formula, symmetry, theory, result, measured
TaSb3O8, "Pc, no. 7", HSE06, calculated least direct gap 3.86 eV, -
barium zinc tungstate, "Fm-3m, no. 225", r2SCANh, calculated least direct gap 4.40 eV; calculated band gap with spin-orbit coupling 4.23 eV; density 7.72 g/cm³; energy above competing phases -18 meV/atom, -
BaLa2O4, Pnma, HSE06, calculated least direct gap 4.66 eV; density 6.36 g/cm³; energy above competing phases 3 meV/atom, -
GaAlAsP, Cc, HSE06, calculated least direct gap 2.13 eV, -
Mg2TaN3, Cmc21, r2SCAN, calculated least direct gap 3.56 eV, -
SrBe3O4, "P-62c, no. 190", HSE06, calculated least direct gap 5.73 eV; calculated band gap with spin-orbit coupling 5.71 eV, -
Cd6RhO8, "Fm-3m, no. 225", HSE06, calculated least direct gap 1.18 eV, -
SrCdZn2O4, "I-42m, no. 121", HSE06, calculated least direct gap 2.61 eV, -
ZrPtSn, "F-43m, no. 216", r2SCAN, calculated least direct gap 1.89 eV, -
Ag2CdGeS4, Pmn21, HSE06, calculated least direct gap 1.77 eV; density 4.72 g/cm³; energy above competing phases -12 meV/atom, "density = 4.8334 g/cm³ (orthorhombic, Pmn2_1, X-ray density); Ag2CdGeS4 (Pna21): band gap = 2.32 eV (UV/vis/NIR diffuse reflectance)"
Mg2In2S5, "P-3m1, no. 164", HSE06, calculated least direct gap 2.15 eV, -
LiMo2O4, "Imma, no. 74", r2SCAN+U+rVV10, calculated least direct gap 1.50 eV; calculated band gap with spin-orbit coupling 1.41 eV, -